BiNd2O2 in No. 139, +2% isotropic strain within the (001) plane by PBEsol → D(E) averaged from about 0.2 eV below to about 0.2 eV above EF 2.178 states/eV per atom, spin polarization around the Fermi energy 92.97 %, largest atomic spin magnetic moment 2.900 Bohr magnetons, E_strained − E_unstrained 6.321 meV atom⁻¹, average in-plane stress (tensile positive) 2.575 GPa
MoWN2 in No. 164, uniaxially strained by +1.5% along [0001], zero transverse strain by PBE → mean nearest-neighbour distance 2.199 Å, smallest first-neighbour distance of molybdenum 2.208 Å, maximum first-shell Mo–neighbour separation r_max 2.208 Å
FePI in No. 31, +2% uniaxial strain parallel to [010] by MACE-MPA-0 (machine-learned potential) (remark: doubtful: it relaxed to a cell whose proportions differ from the given one's by over 8%; without LO-TO splitting) → maximum zone-center phonon frequency (no LO-TO splitting) 256 cm^-1
manganese(II) iodide (MnI2) in No. 12, +1.6% uniaxial strain parallel to [010] by SCAN → largest atomic spin magnetic moment 4.456 Bohr magnetons [measured: unstrained MnI2 (hexagonal, P-3m1): ordered moment 4.6 μB (for Mn, neutron diffraction)]
CuBrI in No. 115 by PBE+D3(BJ) → atomic volume 28.1 Å3/atom
IrRuNa4O6 in No. 5, +1% uniaxial strain parallel to [100] by PBE → largest atomic spin magnetic moment 1.584 Bohr magnetons
cadmium iodide (CdI2) in No. 166 by SCAN (remark: doubtful: it includes the strain energy of another functional's geometry) → formation enthalpy -0.84 eV atom⁻¹ [measured: CdI2 (phase not stated): formation enthalpy -48 kcal/mol (298 K)]
A15 GaMo3 in No. 223, +1.5% isotropic strain within the (001) plane by MACE-MPA-0 (machine-learned potential) → E_strained − E_unstrained 9.916 meV atom⁻¹, average in-plane stress (tensile positive) 6.670 GPa
Cr9Ag2CuO16 in P-4m2 by r2SCAN → largest atomic spin magnetic moment 3.100 Bohr magnetons
Cr2CuAgSe4 in No. 8, +3% isotropic strain within the (001) plane by LDA → lattice constant a 13.51 Å, b-axis length 3.757 Å, c-axis length 6.159 Å, mass per unit volume 6.397 g/cm3, mean nearest-neighbour distance 2.441 Å, smallest first-neighbour distance of selenium 2.400 Å
Pb3C2Ge in No. 156 by MACE-MPA-0 (machine-learned potential) (remark: without LO-TO splitting) → maximum zone-center phonon frequency (no LO-TO splitting) 419 cm^-1
rock-salt CsCl in Fm-3m, -1% uniaxial strain along [110] by PET-OMAD-S (machine-learned potential) → atomic volume 40.7 Å3/atom [measured: unstrained CsCl (Fm-3m): volume 43.24 Å³/atom (diffraction)]
NiCo2Pd in No. 11, +2% isotropic strain within the (100) plane by EAM (force field) → atomic volume 12.5 Å3/atom
cubic K2SnBr6 in Fm-3m by r2SCAN → electron effective mass m* 0.34 mₑ
SnCdO2 in No. 129, at 1.5 GPa by rVV10 → hole effective mass (harmonic mean over directions) 0.843 mₑ
lutetium scandate (LuScO3) in No. 140 by HSE06 → computed minimum vertical band gap 4.307 eV
InFe2Sb in No. 187 by PBEsol → formation enthalpy 0.05 eV atom⁻¹
NbTiS4 in No. 187 by GFN1-xTB (tight binding) (remark: without LO-TO splitting) → maximum zone-center phonon frequency (no LO-TO splitting) 345 cm^-1
Ga3Cr2Hf3 in No. 193 by PBE → formation enthalpy -0.28 eV atom⁻¹
Mn2GdSb2 in No. 164 by PBE → atomic volume 24.9 Å3/atom
Zr2Cu in No. 139 by PBE (remark: without LO-TO splitting) → maximum zone-center phonon frequency (no LO-TO splitting) 209 cm^-1
Bi2Zn3S2Cl8 in No. 12, -1.5% isotropic strain within the (001) plane by MACE-MPA-0+D3(BJ) (machine-learned potential) → E_strained − E_unstrained 2.437 meV atom⁻¹, average in-plane stress (tensile positive) -1.121 GPa
alpha-Si3N4 in P31c by RPBE → electron effective mass m* 0.70 mₑ [measured: Si3N4 (amorphous): electron mass 0.5 m_e (film, approximate value)]
Ba2NiCl4I2 in I4/mmm by MACE-MPA-0 (machine-learned potential) → lowest zone-center optical phonon frequency (negative if imaginary) -27.39 cm^-1
Ba6GeSnO2 in No. 123 by SevenNet-0 (machine-learned potential) → atomic volume 33.2 Å3/atom
Ba3AsPO8 in No. 160, +4.5% uniaxial strain parallel to [0001] by r2SCAN → mean transverse normal strain -1.109 %
Pt6FeMn in No. 123 by PBE → D(E) averaged from about 0.2 eV below to about 0.2 eV above EF 0.738 states/eV per atom, spin polarization around the Fermi energy 5.57 %, largest atomic spin magnetic moment 4.069 Bohr magnetons
SnIn3Ag3Sb in No. 25, -2.4% uniaxial strain parallel to [010] by PBEsol → lattice constant a 4.389 Å, b-axis length 5.826 Å, c-axis length 7.159 Å, mass per unit volume 8.243 g/cm3, mean nearest-neighbour distance 2.875 Å, smallest first-neighbour distance of silver 2.819 Å
Sn2ZnLi in No. 164 by MACE-MPA-0 (machine-learned potential) → formation enthalpy -0.07 eV atom⁻¹
NbZrHf2O8 in No. 115, +1.5% uniaxial strain parallel to [110] by MACE-MPA-0 (machine-learned potential) → E_strained − E_unstrained 3.285 meV atom⁻¹, uniaxial stress σ (positive in tension) 6.174 GPa
Ru4Sc8Gd3 in No. 225 by PBE+U → formation enthalpy -0.29 eV atom⁻¹
TiZrCa2O6 in No. 25 by r2SCAN → computed minimum vertical band gap 3.604 eV